DFT results

vdW-DF-C09 gives NbAl7 (space group Fm-3m) a volume of 16 Å³/atom.

DFT (LDA) gives Na3IF2 (space group P-3m1) a volume of 17 Å³/atom.

PET-MAD-S 1.6+D3(BJ) (machine-learned potential) gives MgHg6Te7 (space group R3m) (+1.6% axial strain in the [0001] direction) a volume of 35 Å³/atom.

rVV10 gives LaCo2Si (space group R-3m) a volume of 18 Å³/atom.

As measured, unstrained Cu2ZnSnS4 (I-4) has a volume of 20.02 Å³/atom (293 K, diffraction). DFT-HSE06 predicts that copper zinc tin sulfide (Cu2ZnSnS4) (space group I-4) (+3.6% isotropic strain within the (001) plane) has a volume of 21 Å³/atom.

DFT-PBEsol predicts that LiCrSe2 (space group R3m) has a volume of 19 Å³/atom.

DFT-HSE06 predicts that InNbCu4 (space group F-43m) has a volume of 14 Å³/atom.

PBEsol+D3 gives AlInGa4P2As4 (space group C222) a volume of 23 Å³/atom.

DFT (LDA) predicts that HfTe (space group P-6m2) (at p = 2 GPa) has a volume of 22 Å³/atom.

PET-OMat-S (machine-learned potential) gives NiSc2SiO6 (space group R-3) a volume of 10 Å³/atom.

DFT-PBEsol predicts that PdSnS2 (space group R-3m) has a volume of 18 Å³/atom.

r2SCAN+rVV10 predicts that WMo2Cr (space group Imm2) has a volume of 15 Å³/atom.

DFT-r2SCAN gives AlB2N3 (space group P3m1) a volume of 7 Å³/atom.

When unstrained ZnO (P63mc) is measured, the volume is 11.90 Å³/atom (298 K, diffraction). PBEsol+U gives wurtzite ZnO (space group P63mc) (-2% biaxial strain in the (10-10) plane) a volume of 10 Å³/atom.

DFT-HSE06 gives ScTaAg8 (space group P4/m) a volume of 18 Å³/atom.

DFT-PBEsol predicts that Cd4Hg2S4TeSe (space group P1) (+3% biaxial strain in the (001) plane) has a volume of 28 Å³/atom.